Al₂Sr₃As₄ in C2/c; r2SCAN; computed largest gap near E_F 1.542 eV; computed E_gap (HOMO-LUMO) 1.542 eV
ZnCd₃Te₄ in I4̄2m; RS-DDH; computed largest gap near E_F 1.447 eV; computed E_gap (HOMO-LUMO) 1.447 eV
CrLiRbO₄ in P31c, neutral Cr vacancy (VCr), cell size N_atoms = 42; HSE06; computed largest gap near E_F 3.134 eV; computed E_gap (HOMO-LUMO) 3.134 eV; M_tot per cell 6 Bohr magnetons; largest on-site spin moment 1.453 Bohr magnetons
NiFr₂F₆ in Fm3̄m, neutral native F interstitial (Fᵢ), cell size N_atoms = 36; PBEsol (remark: doubtful: the moment doesn't fit the electron count, so bands are partly filled on this k-mesh); computed largest gap near E_F 1.567 eV; computed E_gap (HOMO-LUMO) 0.000 eV
double perovskite CdBa₂TeO₆; PBE0; computed largest gap near E_F 3.604 eV; computed E_gap (HOMO-LUMO) 3.604 eV [experiment: CdBa2TeO6 (I4/m): band gap = 3.3 eV (powder, diffuse reflectance)]
VTa₂O₆ in C2/m; TPSSh; computed largest gap near E_F 1.717 eV; computed E_gap (HOMO-LUMO) 1.717 eV; largest on-site spin moment 2.641 Bohr magnetons
V₂Ta₂SrO₁₁ in Cm; BLYP; computed largest gap near E_F 2.737 eV; computed E_gap (HOMO-LUMO) 2.737 eV
SnGe₄Si in Cm; r2SCAN; computed largest gap near E_F 0.356 eV; computed E_gap (HOMO-LUMO) 0.356 eV
La₂SiO₅ in P2₁/c, H incorporated on the O sublattice (HO) (site 4 of 5), 1/40 substitution; r2SCAN+D4; computed largest gap near E_F 4.144 eV; computed E_gap (HOMO-LUMO) 0.737 eV [experiment: La2SiO5 (P21/c): optical gap = 4.94 eV (undoped, indirect-allowed Tauc plot, diffuse reflectance)]
Al₂MgSe₄ in I4̄, neutral Al vacancy (VAl) (site 1 of 2), cell size N_atoms = 35; DD-r2SCANH (remark: doubtful); computed largest gap near E_F 1.469 eV
ZnCd₂SeTe₂ in P3m1, I incorporated on the Te sublattice (ITe) (site 3 of 4), 1/16 substitution; TM; computed largest gap near E_F 0.641 eV; computed E_gap (HOMO-LUMO) 0.000 eV
Cd₅S₃Se₂ in C2, neutral S vacancy (VS) (site 2 of 2), cell size N_atoms = 30; HSE06; computed largest gap near E_F 2.095 eV; computed E_gap (HOMO-LUMO) 2.095 eV
Al₃Ga₂InAs₆ in R3, Sn incorporated on the As sublattice (SnAs) (site 3 of 4), 1/24 substitution; r2SCAN+D3(BJ)-ATM; computed largest gap near E_F 1.073 eV; computed E_gap (HOMO-LUMO) 0.000 eV
CaGeO₃ perovskite in Pnma, Zn incorporated on the Ge sublattice (ZnGe), 1/8 substitution; r2SCAN; computed largest gap near E_F 2.968 eV; computed E_gap (HOMO-LUMO) 0.000 eV
TiV2MoO6 in R3; r2SCAN (remark: doubtful); computed largest gap near E_F 0.549 eV; computed E_gap (HOMO-LUMO) 0.106 eV
Cd₈Se₇Te in Pm, neutral Se vacancy (VSe) (site 2 of 5), cell size N_atoms = 32; HSE06; computed largest gap near E_F 2.041 eV; computed E_gap (HOMO-LUMO) 2.041 eV
zinc-blende LiCl, Pb incorporated on the Li sublattice (PbLi), 1/27 substitution; N12-SX; computed largest gap near E_F 4.211 eV; computed E_gap (HOMO-LUMO) 0.832 eV; M_tot per cell 1 Bohr magnetons; largest on-site spin moment 0.323 Bohr magnetons [experiment: undoped LiCl (Fm-3m): optical gap = 8.6 eV (lowest absorption peak)]
Sr₂ZnAsBi in Cmc2₁, Se incorporated on the Bi sublattice (SeBi), 1/6 substitution; HSE06; computed largest gap near E_F 0.677 eV; computed E_gap (HOMO-LUMO) 0.000 eV
Al₂In₂ScN₅ in Cm; SOGGA; computed largest gap near E_F 1.894 eV; computed E_gap (HOMO-LUMO) 1.894 eV
Zn₄S₂SeTe in I4̄; HSE06; computed largest gap near E_F 2.484 eV; computed E_gap (HOMO-LUMO) 2.484 eV
InSc₂Y₃N₆ in Cm, C incorporated on the N sublattice (CN) (next to 2 In, 3 Sc and 1 Y), 1/12 substitution; r2SCAN+D3(BJ); computed largest gap near E_F 0.750 eV; computed E_gap (HOMO-LUMO) 0.000 eV
H₄MnO₂Cl₂ in C2/m; HSEsol (remark: not the ground state); computed largest gap near E_F 4.910 eV; computed E_gap (HOMO-LUMO) 4.910 eV; largest on-site spin moment 4.587 Bohr magnetons
Hf₅S₈Se₂ in P3m1, neutral S vacancy (VS) (site 2 of 8), cell size N_atoms = 45; rVV10; computed largest gap near E_F 0.351 eV; computed E_gap (HOMO-LUMO) 0.000 eV [experiment: undoped HfS1.6Se0.4 (alloy, P-3m1): band gap = 1.73 eV (300 K, optical absorption edge)]
Na2PdO3 in C2/m, Li substituting for Na (site 2 of 3), 1 in 12; SOGGA; computed largest gap near E_F 1.136 eV; computed E_gap (HOMO-LUMO) 1.136 eV
Ca4TiN4 in P-1, Bi substituting for Ti, 1 in 4; r2SCAN; computed largest gap near E_F 0.661 eV; computed E_gap (HOMO-LUMO) 0.661 eV
NiAs-type MgTe; PBEsol+SOC; computed largest gap near E_F 0.547 eV; computed E_gap (HOMO-LUMO) 0.547 eV [experiment: MgTe (F-43m): band gap = 3.67 eV (2 K)]
Se₂S in C2; DSH; computed largest gap near E_F 2.433 eV; computed E_gap (HOMO-LUMO) 2.433 eV
ilmenite-type ZnGeO₃ in R3̄, P incorporated on the Ge sublattice (PGe), 1/8 substitution; HSE06; computed largest gap near E_F 4.056 eV; computed E_gap (HOMO-LUMO) 0.000 eV
AgInS2 in R3m; HSE06; computed largest gap near E_F 1.551 eV; computed E_gap (HOMO-LUMO) 1.551 eV [experiment: AgInS2 (chalcopyrite, I-42d): band gap = 1.9 eV (298 K, low-temperature form)]
PdCs₂Sb₂ in C2/c; PBEsol; computed largest gap near E_F 0.789 eV; computed E_gap (HOMO-LUMO) 0.789 eV
Pb3SnSe4 in Pmn21, Ge substituting for Pb (site 1 of 2), 1 in 12; HSE06; computed largest gap near E_F 0.243 eV; computed E_gap (HOMO-LUMO) 0.243 eV
Ge11Si in C2; HSE06; computed largest gap near E_F 0.786 eV; computed E_gap (HOMO-LUMO) 0.786 eV